DFT results

crystal; symmetry; case; functional; remark; V/N [Å³/atom]; lab value
Hf3IrAu2Al3; P-62m; -; PBEsol; -; 17.5; -
hexagonal RhCo₃; No. 187; -1% strain applied along the [0001] axis; CHGNet 0.3.0 (machine-learned potential); -; 11.9; -
orthorhombic ordered TaPtGe₀.₅Si₀.₅; No. 26; -; r2SCAN; -; 15.5; -
monoclinic Mg₄CdZnS₆; No. 10; 4 GPa; PBEsol; -; 16.8; -
tetragonal TaIr₃Mg₂; No. 123; 5 GPa; r²SCAN+rVV10; -; 14.9; -
CdSe; Fm-3m; +0.75% uniaxial strain along [001]; MS2; -; 22.8; unstrained CdSe (P63mc): volume = 28.05 Å³/atom (diffraction)
orthorhombic Fe₄CoNi₃; No. 42; -; MEAM (force field); not the ground state; 11.5; -
monoclinic Rb₂Na₂AuBr₂Cl; No. 10; -; r2SCAN; -; 34.0; -
NiSn; C2/m; -; HSE06; -; 16.2; NiSn (P63/mmc): volume = 18.18 Å³/atom (diffraction)
tetragonal NiAg₇; No. 139; -; HSE06; -; 16.7; -
HZn2PS5; P-1; -; PBEsol; -; 19.6; -
triclinic KAlSeS; No. 1; -; r2SCAN; -; 28.4; -
double perovskite strontium nickel tungstate; No. 87; +1% strain applied along the [001] axis; r2SCAN; -; 12.3; unstrained Sr2NiWO6 (I4/m): volume = 12.22 Å³/atom (diffraction)
Al2O3; Pnma; -; r2SCAN; doubtful: a label or description may not fit the structure that was computed; 10.6; Al2O3 (R-3c): volume = 8.48 Å³/atom (diffraction)
rhombohedral Sc₂GeBr₂; No. 166; -; r²SCAN+D3(BJ); -; 24.5; -
ZrTeS2; Pm; +3% biaxial strain in the (001) plane; rev-vdW-DF2; -; 24.6; -
B2 PdAl; Pm-3m; -0.8% biaxial strain in the (001) plane; PET-OMAD-S (machine-learned potential); -; 14.0; -
monoclinic BeCdZn₂TeSe₃; No. 6; -; r2SCAN; -; 24.1; -
rutile (titanium(IV) oxide); -; -; PBEsol; -; 10.4; volume = 10.39 Å³/atom (diffraction)
cubic ScCuZnAl; No. 216; -; mBEEF; -; 15.4; -
orthorhombic ordered In₀.₇₅Ga₀.₂₅P; No. 38; +2.25% (001) biaxial strain; PET-OMat-S (machine-learned potential); -; 25.5; -
MoVSi; Pnma; -; r2SCAN; -; 13.7; -
PbSi4C5; Cm; -; PET-OMat-S (machine-learned potential); -; 11.8; -
tetragonal FeRh₂Al₃; No. 123; -; OFR2; -; 12.5; -